{"compound": "MgH2SeO5", "space_group": "C2/c", "system": "on the lattice of MgH2SO5", "method": "DFT-PBE", "calculated smallest valence-to-conduction band gap at the same k-point [eV]": 3.898}
{"compound": "Ag3PS4", "space_group": "No. 31", "method": "DFT-PBEsol", "calculated smallest valence-to-conduction band gap at the same k-point [eV]": 0.956, "expt.": "band gap = 2.43 eV (powder, diffuse reflectance)"}
{"compound": "Cd3S2Se", "space_group": "P3m1", "method": "DFT (r2SCAN)", "calculated smallest valence-to-conduction band gap at the same k-point [eV]": 1.114}
{"compound": "h-BN", "space_group": "P63/mmc", "system": "-1% biaxial strain in the (0001) plane", "method": "LDA (VWN)", "calculated smallest valence-to-conduction band gap at the same k-point [eV]": 3.473, "expt.": "BN (hexagonal layered, P63/mmc): smallest direct gap = 6.36 eV (film, 300 K, photocurrent excitation spectroscopy)"}
{"compound": "CaH2O2", "space_group": "No. 164", "method": "DFT (LDA)", "calculated smallest valence-to-conduction band gap at the same k-point [eV]": 4.228}
{"compound": "SnCSi2O8", "space_group": "No. 5", "method": "PBEsol0", "calculated smallest valence-to-conduction band gap at the same k-point [eV]": 5.447}
{"compound": "Au2BiScO4", "space_group": "P-3m1", "system": "+1.5% biaxial strain in the (0001) plane", "method": "hybrid DFT (HSE06)", "calculated smallest valence-to-conduction band gap at the same k-point [eV]": 3.146}
{"compound": "GaBP2", "space_group": "No. 156", "system": "ε_biax = +1% in the (0001) plane", "method": "DFT-PBE", "calculated smallest valence-to-conduction band gap at the same k-point [eV]": 0.929}